With hybrid DFT (HSE06), we obtain for AlGa2In2Sb5 [C222] a heat of formation of -0.24 eV/atom. With DFT (PBEsol), we obtain for InLiGeSe4 [I-4] a hole effective mass (harmonic mean over directions) of 0.370 m_0. With TPSS, we obtain for CsCl-type SrTe (at 3 GPa) a volume per atom of 31.8 Å^3/atom. Calculations on C6H18N8O6S2 [P-1] (-2.4% biaxial strain in the (001) plane) with HSE06+D3 yield a volume per atom of 8.8 Å^3/atom. When unstrained C6H18N8O6S2 (P-1) is measured, the volume is 9.19 Å³/atom (100 K, diffraction). With DFT-LDA, we obtain for MnCa2Cl6 [R-3] a volume per atom of 23.6 Å^3/atom. Calculations on Cu2HgPbS3Se [P1] (P1 order with 50% unlike pairs) with DFT (r2SCAN) yield a density ρ of 6.412 g cm⁻³, an average nearest-neighbor distance of 2.376 Å, an a-axis length of 6.911 Å, a lattice constant b of 6.992 Å and a lattice constant c of 8.052 Å. With hybrid DFT (HSE06), we obtain for NiCs2BrCl5 [I4mm] (+2.4% biaxial strain in the (001) plane, other dimensions held) a calculated Eg of 1.78 eV. Calculations on half-Heusler PbPtZr with AM05 (remark: without LO-TO splitting) yield an ω_max(Γ) of 170 cm⁻¹. Calculations on BiNa2K [Pmmn] with DFT (PBEsol) yield a min. optical phonon freq. at Γ (imag. as negative) of 34.37 cm⁻¹. With DFT (r2SCAN), we obtain for AlCuTe2 [P42/m] a bulk modulus of 10 GPa. Calculations on PbSrGeSe4 [Ama2] (+3.6% shear strain between [100] and [010]) with DFT (r2SCAN) yield a median of the energy distribution of optical transitions of 4.620 eV, a strain energy per atom of 1.298 meV per atom and a tangential stress of 0.406 GPa. Calculations on CdLiCl3 [C2/m] with vdW-DF3-opt1 yield a hole effective mass (harmonic mean over directions) of 1.545 m_0. With DFT (r2SCAN), we obtain for Sn3TiS7Se [R3m] (-2% uniaxial strain along [0001]) a volume per atom of 23.1 Å^3/atom. Calculations on Pt3YB2 [P6/mmm] with DFT (PBEsol) yield a volume per atom of 13.8 Å^3/atom. Calculations on TaCd2N3 [C2/m] with PET-OMAD-S (machine-learned potential) yield a volume per atom of 12.3 Å^3/atom. Calculations on TlVF8 [Amm2] (+2% uniaxial strain along [001], other dimensions held) with WC yield a hole effective mass (harmonic mean over directions) of 4.180 m_0.